Computed values

cubic HfSnO3; PET-OMAD-S (machine-learned potential); atomic volume: 13.7 Å³/atom
La4Ni3O8 (I4/mmm), +2% biaxial strain in the (001) plane; PBE; atomic volume: 14.2 Å³/atom; vs observed: unstrained La4Ni3O8 (I4/mmm): volume 13.72 Å³/atom (diffraction)
trigonal NbHf2 (No. 164); MACE-MPA-0 (machine-learned potential); atomic volume: 21.1 Å³/atom
nickel (Ni); PBEsol; atomic volume: 10.4 Å³/atom; vs observed: volume 10.94 Å³/atom (293 K, diffraction)
monoclinic Nb2TaHfN4 (No. 12); PET-OMat-S (machine-learned potential); atomic volume: 11.2 Å³/atom
rhombohedral TiSiC2 (No. 160), +2.4% uniaxial strain along [0001]; PET-OMAD-S (machine-learned potential); atomic volume: 11.8 Å³/atom
monoclinic Cu7InO4 (No. 12); PBE; atomic volume: 14.7 Å³/atom
Zn2Ge3Sn3O8 (P4mm); LDA; atomic volume: 15.0 Å³/atom
rhombohedral ordered Mg0.5Zn0.5O (No. 160); PBE; atomic volume: 12.5 Å³/atom
tetragonal Ni4PdFe3Mn2 (No. 99); PBE; atomic volume: 12.3 Å³/atom
orthorhombic Pd4S5F3 (No. 44), at 3 GPa; PBEsol; atomic volume: 15.9 Å³/atom
RuCuAl4 (P4/mmm), -1% biaxial strain in the (001) plane; r2SCAN; atomic volume: 16.2 Å³/atom
orthorhombic ordered In0.75Ga0.25P0.25As0.75 (No. 25); LAK; atomic volume: 27.6 Å³/atom
perovskite-type InSc3B, at 3 GPa; AM05; atomic volume: 19.3 Å³/atom; vs observed: InSc3B (Pm-3m) at ambient pressure: volume 18.96 Å³/atom (diffraction)
monoclinic InSc5N6 (No. 10), +2.4% biaxial strain in the (001) plane; r2SCAN; atomic volume: 12.0 Å³/atom
tetragonal Al2Ru4NbTi (No. 123), +1% biaxial strain in the (001) plane; vdW-DF; atomic volume: 15.2 Å³/atom
K3GaS3 (P21/c); PET-OMat-S (machine-learned potential); atomic volume: 29.1 Å³/atom
rhombohedral ordered RuGe0.25Si0.75 (No. 146); MACE-MPA-0 (machine-learned potential); atomic volume: 13.6 Å³/atom
tetragonal SnZrBa2O6 (No. 123), -2.4% biaxial strain in the (110) plane; rigid-ion Morse (force field); atomic volume: 13.9 Å³/atom
tetragonal potassium azide (KN3) (No. 123); LDA; atomic volume: 15.6 Å³/atom; vs observed: KN3 (I4/mcm): volume 16.62 Å³/atom (diffraction)
Co2GeSi (P4/mmm), at 8 GPa; revTPSS; atomic volume: 10.8 Å³/atom
monoclinic NiAgNa2F6 (No. 14); PBE+U; atomic volume: 13.2 Å³/atom
orthorhombic Au3AgS8 (No. 38); rev-vdW-DF2; atomic volume: 20.5 Å³/atom
orthorhombic B4N3Sb (No. 25); PBE+D3(BJ); atomic volume: 13.5 Å³/atom
Au5CuSn2 (Pmm2); PET-OMat-S (machine-learned potential) (remark: doubtful: it relaxed to a cell whose proportions differ from the given one's by over 8%); atomic volume: 19.5 Å³/atom
orthorhombic La4PbSrO8 (No. 38); MACE-MPA-0 (machine-learned potential); atomic volume: 17.9 Å³/atom
tetragonal ordered Sc0.25Ga0.25Al0.5N (No. 111), at 15 GPa; PBEsol; atomic volume: 10.8 Å³/atom
ScAlO3 (R32); PBEsol; atomic volume: 10.1 Å³/atom; vs observed: ScAlO3 (Pnma): volume 9.30 Å³/atom (283 K, diffraction)
orthorhombic ordered Hf0.5Zr0.5SiO4 (No. 71); SevenNet-0 (machine-learned potential); atomic volume: 10.4 Å³/atom
orthorhombic ordered InP0.5Sb0.5 (No. 31); PET-MAD-S 1.6 (machine-learned potential); atomic volume: 29.9 Å³/atom
2H-niobium diselenide; rVV10; atomic volume: 23.0 Å³/atom; vs observed: volume 21.44 Å³/atom (diffraction)
orthorhombic Ta2HfV2C5 (No. 71), -1.6% biaxial strain in the (010) plane; PBEsol; atomic volume: 10.1 Å³/atom